Ag8Mn7ThF48 (P-1) | r2SCAN+U | ΔHf: -2.21 eV per atom
Ca3Mg21Ti4O32 (Cmmm) | HSE06 | ΔHf: -2.86 eV per atom
Ca3Mg2Cu2As4 (P-3m1) | r2SCAN | ΔHf: -1.02 eV per atom
Sr3TaO6 (P2_1/c) | r2SCAN | ΔHf: -2.99 eV per atom
BeRe3N6 (Cmc2_1) | r2SCAN | ΔHf: -0.16 eV per atom
CsPaO3 (Pm-3m) | PBEsol | ΔHf: -3.11 eV per atom
YNi4In (F-43m) | r2SCAN | ΔHf: -0.36 eV per atom
Sr3HgIn8I32 (C2/m) | optB86b-vdW | ΔHf: -0.68 eV per atom
KErSi2O6 (C2/c) | r2SCAN | ΔHf: -3.18 eV per atom
Mn2Ga3Se6 (C2/m) | r2SCAN+rVV10 | ΔHf: -0.70 eV per atom
Pd2PtGa (P4/mbm) | r2SCAN | ΔHf: -0.48 eV per atom
orthorhombic copper diselenide | r2SCAN | ΔHf: -0.14 eV per atom; vs experiment: formation enthalpy = -43.1 kJ/mol (at 298 K, by calorimetry)
Ba4PdSe3 (Pm-3m) | r2SCAN+rVV10 | ΔHf: -1.88 eV per atom
TaPt9Ga2 (P-3m1) | r2SCAN | ΔHf: -0.59 eV per atom
Sc2AsSe (R-3m) | PBEsol | ΔHf: -1.60 eV per atom
Sc3Zr3Ni2 (Amm2) | BEEF-vdW | ΔHf: -0.23 eV per atom
La4FeIr5 (Pbam) | r2SCAN | ΔHf: -0.68 eV per atom
AcBiSc14Te14 (Cmcm) | r2SCAN+rVV10 | ΔHf: -1.31 eV per atom
sodium stannate trihydrate (R-3) | r2SCAN | ΔHf: -1.42 eV per atom
scandium aluminate (P6_3cm) | r2SCAN | ΔHf: -3.58 eV per atom
zinc chloride (P-3m1) | HSE06+D3 | ΔHf: -1.33 eV per atom; vs experiment: ZnCl2 (ZnCl2 type): formation enthalpy = -415 kJ/mol, or -1.43 eV/atom
La4IrCu2Si3HCl (R3m) | PBEsol | ΔHf: -0.93 eV per atom
Mn2GeO6 (P4_2/mnm) | r2SCAN+U | ΔHf: -1.86 eV per atom
KLiY2Ge2S6 (P21/m) | r2SCAN+rVV10 | ΔHf: -1.49 eV per atom
Ba3HfTi2O9 (P-3m1) | r2SCAN | ΔHf: -3.48 eV per atom
CaLaSnSbO7 (Imma) | r2SCAN | ΔHf: -2.61 eV per atom
Zr3ON3 (I-43m) | r2SCAN | ΔHf: -2.17 eV per atom
NaSr2Zr2Zn8 (R3m) | r2SCAN+rVV10 | ΔHf: -0.26 eV per atom
Sr2CaWO6 (P2_1/c) | r2SCAN+rVV10 | ΔHf: -3.12 eV per atom
Li2YGe2 (I4/mmm) | r2SCAN | ΔHf: -0.65 eV per atom
Na2RhF6 (P-31m) | r2SCAN | ΔHf: -2.36 eV per atom
AgGePH3Br3 (Cc) | HSE06 | ΔHf: -0.38 eV per atom